We ran LDA on Ca10CuAg [I4/mmm] and found that its volume per atom is 33.3 Å3/atom. We ran PBEsol on CaNP [P2<sub>1</sub>/m] and found that its volume per atom is 16.3 Å3/atom. When 312 MAX phase C<sub>2</sub>GeTi<sub>3</sub> ((0001) plane strained biaxially by +0.8%) is calculated with SevenNet-l3i5 (machine-learned potential), the volume per atom is 12.6 Å3/atom. When AsBa<sub>4</sub>FSe<sub>2</sub> [P2/m] is calculated with r2SCAN, the volume per atom is 34.5 Å3/atom. When RuSn<sub>2</sub> [I4/mcm] ((100) plane strained biaxially by -1.6%) is calculated with PBEsol, the volume per atom is 18.8 Å3/atom. In the lab, unstrained RuSn2 (I4/mcm) shows a volume of 19.37 Å³/atom (diffraction). We ran LDA on AlB2-type NbB2 [P6/mmm] and found that its volume per atom is 8.9 Å3/atom. When V2W [Fmmm] is calculated with SevenNet-0 (machine-learned potential), the volume per atom is 14.2 Å3/atom. We ran r2SCAN on Ruddlesden–Popper K<sub>2</sub>O<sub>7</sub>SrTa<sub>2</sub> (under an applied pressure of 9 GPa) and found that its volume per atom is 13.4 Å3/atom. In the lab, K2O7SrTa2 (I4/mmm) at ambient pressure shows a volume of 14.42 Å³/atom (diffraction). We ran WC on IrNbTaTi [F-43m] and found that its volume per atom is 15.9 Å3/atom. When Ba<sub>2</sub>BiO<sub>6</sub>Sb [C2/m] (uniaxial [100] strain of +3%) is calculated with PBEsol, the volume per atom is 15.7 Å3/atom. When unstrained Ba2BiO6Sb (C2/m) is measured, the volume is 15.54 Å³/atom (diffraction). When HfN<sub>6</sub>Ti<sub>4</sub>Zr [P3m1] is calculated with r2SCAN, the volume per atom is 10.3 Å3/atom. We ran r2SCAN on Sc2GeTe [R-3m] and found that its volume per atom is 23.4 Å3/atom.